N6 Nb1 Ta4 V1 in P-6 by rMS-RPBEl → volume 11.1 Å³/atom
Al2 Mn3 Ti6 Tl1 in Cmmm by r²SCAN → volume 15.1 Å³/atom
In2BNP2 in Cm by DFT-LDA → density of states within about 0.2 eV of the Fermi level 0.062 states/eV per atom
Cd2 Hg1 Mg1 Se4 in Pmm2 by rMS-RPBEl → electron effective mass 0.09 m_e
Hf1 Pt1 Zn1 in Cmcm by r²SCAN → density of states within about 0.2 eV of the Fermi level 0.380 states/eV per atom, Drude plasma energy (mean over directions) 4.209 eV, resistivity times mean free path, ρλ (mean over directions) 16.09 10⁻¹⁶ Ω m²
Cd1 Hg1 Se4 Zn2 in R3m by B1WC → computed band gap 0.92 eV
Nb1 O4 Sb4 Ta3 in P1 by PBEsol+DMFT → largest lasting moment of a d shell in the paramagnet 0.118 μB, largest instantaneous moment of a d shell 1.625 μB, mass enhancement of the quasiparticles 1.028
Sn3Sb2 in P-3m1 by WC (remark: doubtful: it includes the strain energy of another functional's geometry) → formation energy 0.06 eV/atom
Ca1 Se4 W1 in I41/a by optB88-vdW → hole mass (harmonic mean over directions) 1.033 m_e
Ag2 In1 La1 O4 in P-3m1 by DSH → computed smallest direct gap 3.619 eV
L12 HfPt3 by HSE → density of states within about 0.4 eV of the Fermi level 0.063 states/eV per atom, highest zone-centre vibration of the computed cell 180.7 cm⁻¹
Al1 In1 Te2 in Cm by r²SCAN+rVV10 → volume 31.3 Å³/atom
YSi2 in P6/mmm, +1.2% uniaxial strain along [1-100] by r²SCAN → mean transverse strain -0.936 %
Al1 Ba2 Nb1 O6 in Fm-3m by GGA-PBEsol → Poisson's ratio (Hill average) 0.250, longitudinal speed of sound in a polycrystal 6.914 km/s, transverse speed of sound in a polycrystal 3.990 km/s, elastic Debye temperature 568.4 K
Ga2 N3 Sc1 in Imm2 by GGA-PBEsol → bulk modulus 170 GPa
Hg1 Se2 Te2 Zn3 in Cm by r²SCAN → formation energy -0.55 eV/atom
Bi1 Ge1 Se3 in P-31m by MACE-MPA-0+D3(BJ) (machine-learned potential) → volume 27.1 Å³/atom
In1 N6 Sc2 Y3 in P-3m1 by r²SCAN → electron effective mass 0.37 m_e
MoAl5 in P-62m by DFT-LDA → volume 15.0 Å³/atom [expt.: MoAl5 (R-3c): volume 15.47 Å³/atom (diffraction)]
Hg1 Te1 in P63/mmc, using the PbTe cell parameters by HSE → computed band gap 0.00 eV [expt.: unstrained Hg1 Te1 (F-43m): band gap 0 eV (a semimetal, at an unstated temperature)]
C1 Nb4 P1 Sb2 in P-3m1 by GGA-PBEsol → lowest optical phonon at the zone centre (negative if imaginary) 83.01 cm⁻¹
MoP in P-6m2 by r²SCAN → resistivity times mean free path, ρλ (in the basal plane) 12.93 10⁻¹⁶ Ω m², resistivity times mean free path, ρλ (along c) 9.153 10⁻¹⁶ Ω m²
Ir1 Mn1 Te1 in F-43m by RPA@PBEsol (remark: doubtful: it includes the strain energy of another functional's geometry) → formation energy -0.16 eV/atom
CuAu-ordered CuAlSe2 in P-4m2, -1.6% [110] uniaxial strain by DFT-LDA → lowest optical phonon at the zone centre (negative if imaginary) 55.30 cm⁻¹
Al3 N8 Sc5 in Immm by BEEF-vdW → computed band gap 0.57 eV
Mo1 N1 in P63/mmc by HISS (remark: without LO-TO splitting) → highest zone-center phonon 658 cm-1
Ge1 Se2 in Pa-3, using the PbSe2 cell parameters by r²SCAN (remark: without LO-TO splitting) → highest zone-center phonon 249 cm-1
La1 N1 Sn1 in P4/nmm by HISS+SOC → computed band gap 0.00 eV
Ni1 Ru3 in C2/m by DFT-LDA → density of states within about 0.2 eV of the Fermi level 1.191 states/eV per atom, mean Fermi velocity 3.872 10⁵ m/s
BaCa2I2Br4 in C2 by r²SCAN+D4 → electron effective mass 0.84 m_e
Al4 Ga2 N5 P1 in P3m1, (11-20) biaxial strain, ε = +1.5% by PET-OMat-S (machine-learned potential) → energy relative to the unstrained cell 5.386 meV/atom, mean in-plane stress, positive in tension 4.611 GPa
In3 Ru2 Sc3 in P-62m by r²SCAN → resistivity at 300 K 45.0 μΩ cm